Simulation summary

tetragonal FeCr2O4 by r2SCAN+U -> mean atomic volume 10.6 Å3/atom [experiment: FeCr2O4 (Fd-3m): volume 10.50 Å³/atom (diffraction)]
orthorhombic LaGaO3 by DFT-r2SCAN -> mean atomic volume 11.8 Å3/atom [experiment: volume 11.78 Å³/atom (diffraction)]
BeAl2SiN4 (No. 31) by DFT-HSE06 -> mean atomic volume 9.3 Å3/atom
C14S4F8 (No. 14) by r2SCAN+D4 -> mean atomic volume 13.7 Å3/atom [experiment: volume 14.04 Å³/atom (293 K, diffraction)]
SrTeS3 (No. 33) by DFT-r2SCAN -> mean atomic volume 27.5 Å3/atom
Ga3Se (No. 166) by r2SCAN+rVV10 -> mean atomic volume 19.6 Å3/atom
Cu2HgSnTe2Se2 (No. 5) by r2SCAN+rVV10 -> mean atomic volume 26.9 Å3/atom
ScTi2Co3 (P4/mmm) by DFT-PBEsol -> mean atomic volume 13.4 Å3/atom
Cu2Ga2TeS3 (C2) by r2SCAN+rVV10 -> mean atomic volume 20.3 Å3/atom
NaCu2TaS4 (No. 40) by r2SCANh -> mean atomic volume 24.2 Å3/atom
MgInAlTe4 (No. 82) by DFT-r2SCAN -> mean atomic volume 34.3 Å3/atom
clinopyroxene NaGe2VO6 by r2SCAN+U -> mean atomic volume 11.6 Å3/atom [experiment: volume 11.60 Å³/atom (diffraction)]
benitoite-type BaSi4O9 by DFT-r2SCAN -> mean atomic volume 12.3 Å3/atom
delafossite AgInO2 (No. 166) by DFT-r2SCAN -> mean atomic volume 14.8 Å3/atom [experiment: volume 14.63 Å³/atom (diffraction)]
MgPd3P2 (C2/m) by DFT-r2SCAN -> mean atomic volume 15.9 Å3/atom
Sm2Ru5Ga9 (No. 139) by DFT-r2SCAN -> mean atomic volume 16.0 Å3/atom [experiment: volume 16.05 Å³/atom (293 K, diffraction)]